DFT results

wurtzite zinc(II) oxide (P6_3mc, No. 186), at 20 GPa; DFT (LDA); mean atomic volume: 10.4 A^3/atom [measured: ZnO (P63mc) at ambient pressure: volume = 11.90 Å³/atom (293 K, diffraction)]